Computed values

SrNi2Ge2 (Fmmm, orthorhombic) by PBEsol+DMFT → calculated band gap 0.00 eV [measured: SrNi2Ge2 (ThCr2Si2 type, I4/mmm): band gap 0 eV (a metal, no gap)]
Hf4NbN4 (I4/m) by r2SCAN → formation energy -1.66 eV/atom
In2NSb (Pmc21, orthorhombic) by N12 → D(E) averaged from about 0.4 eV below to about 0.4 eV above EF 0.270 states/eV per atom
La4YSe5 (I4/mmm, tetragonal), Te substituting for Se (TeSe) (next to 6 La), 1 out of 25 by mBEEF (remark: doubtful: it includes the strain energy of another functional's geometry) → energy of substitution 0.98 eV
KInO2 (11-20) (P63/mmc, hexagonal), t_film = 6.6 Å by r2SCAN → calculated band gap 2.40 eV
ErNiC2 (Amm2) by r2SCAN → net spin moment 0.74 μ_B/atom
In6P2AsSb3 (Pmm2, orthorhombic), neutral In monovacancy (VIn) (site 2 of 6), 24-atom cell, chemical potentials of the pure elements by MS0 (remark: doubtful: it includes the strain energy of another functional's geometry) → energy of formation 2.81 eV
scrutinyite (lead dioxide), Al substituting for Pb (AlPb), 1 out of 8 by AM05 (remark: doubtful: it includes the strain energy of another functional's geometry) → energy of substitution -3.03 eV
Ba2LaRuO6 (R-3, rhombohedral) by HSE06 (remark: not the ground state) → calculated width of the largest electronic gap close to EF 2.236 eV, calculated E_LUMO − E_HOMO 2.236 eV, highest spin moment of any atom 1.887 μB [measured: Ba2LaRuO6 (P-1): ordered moment 1.96 μB (powder, for Ru, neutron diffraction)]
Pd2P (P31m, trigonal), neutral P monovacancy (VP) (site 2 of 2), 27-atom supercell by HSE06 → D(E) averaged from about 0.4 eV below to about 0.4 eV above EF 0.264 states/eV per atom
Zr2PtGe (P21/m), (010) surface, 7.8 Å film by HSE06 (remark: doubtful: it includes the strain energy of another functional's geometry) → surface energy per unit area 1.88 J m-2
Sc8TaSbS4 (Amm2, orthorhombic) by HSE06 → calculated band gap 0.00 eV
SiGeC2 (Cm, monoclinic) by PBEsol → formation energy 0.05 eV/atom
Ca2PdAu (P21/m), (010) surface, 4.5 Å film by PBEsol → work function φ 3.20 eV
1T-platinum diselenide (P-3m1, trigonal), 2D sheet, layer number N = 1 by LDA → IP 5.90 eV
LaBiO3 (R-3, rhombohedral) by HSE06 → calculated minimum vertical band gap 4.308 eV
Nb2RhAl3 (P63/mmc) by PBEsol → formation energy -0.60 eV/atom
cubic BaMoO3, Sc substituting for Ba (ScBa), 14.3% Sc substitution by HSEsol (remark: doubtful: the cell's symmetry or starting geometry may have kept it from a lower structure) → D(E) averaged from about 0.4 eV below to about 0.4 eV above EF 0.367 states/eV per atom
HfZrAuAg (110) (P4mm, tetragonal), t_film = 9.8 Å by r2SCAN → nearest-neighbor distance averaged over all atoms 2.809 angstrom, z_max − z_min of the slab's atomic positions 7.532 angstrom, shortest nearest-neighbor distance 2.715 angstrom
Sc2V2O7 (010) (C2/m, monoclinic), t_film = 8.9 Å by HSE06 (remark: doubtful: the cells may differ in a second way, such as a distortion that only some of them made, so their differences needn't come from the stated change) → calculated band gap 2.23 eV
Ga3Al3PAs5 (P1, triclinic) by r2SCAN+D3(BJ) → calculated width of the largest electronic gap close to EF 1.631 eV, calculated E_LUMO − E_HOMO 1.631 eV
TaW7 (P-4m2, tetragonal), Nb substituting for Ta (NbTa), 1 out of 4 by optB88-vdW (remark: doubtful: it includes the strain energy of another functional's geometry) → energy of substitution 0.13 eV
LiNbO2 (P63/mmc), In substituting for Nb, 1 in 8 by LDA → calculated width of the largest electronic gap close to EF 1.056 eV, calculated E_LUMO − E_HOMO 0.000 eV
Ca2AgCu3P4 (P-4m2, tetragonal) by PBEsol → bulk modulus K 100 GPa
InGaPSb (P-4m2, tetragonal), Ge substituting for Sb (GeSb) (next to 4 Ga), 1 out of 8 by SOGGA → energy of substitution 0.34 eV
AgCu4 (110) (I4/mmm, tetragonal), t_film = 7.5 Å by PET-OMAD-S (machine-learned potential) → surface energy per unit area 1.56 J m-2
Mn3CdGe2 (P6/mmm, hexagonal) by r2SCAN → stiffness matrix element C13 49.10 GPa, stiffness matrix element C33 153.7 GPa, stiffness matrix element C44 57.22 GPa, highest spin moment of any atom 3.293 μB, Poisson's ratio (Hill) 0.249, longitudinal sound speed in the polycrystalline material 4.412 km/s
L12 TiPd3 (Pm-3m, cubic), As substituting for Pd (AsPd), 1 out of 24 by N12 → D(E) averaged from about 0.4 eV below to about 0.4 eV above EF 1.007 states/eV per atom
BaAuSbTe3 (P21/m, monoclinic) by PET-MAD-S 1.6+D3(BJ) (machine-learned potential) → volume 33.0 Å^3/atom
Ga2AlAs3 (P3m1), Be substituting for Al (site 2 of 2), 1 in 6 by r2SCAN → unit cell dimension a 3.991 angstrom, lattice parameter c 19.50 angstrom, doped-site bond distance d_avg, averaged over the 4 nearest neighbours 2.294 angstrom, per-atom volume change ΔV/V0 -1.575 %
TiNi5Cu2 (100) (I4/mmm, tetragonal), t_film = 3.6 Å by LDA → D(E) averaged from about 0.2 eV below to about 0.2 eV above EF 1.103 states/eV per atom
TiNb2WCo2 (I4mm) by HSE06 (remark: doubtful: it includes the strain energy of another functional's geometry) → formation energy 0.15 eV/atom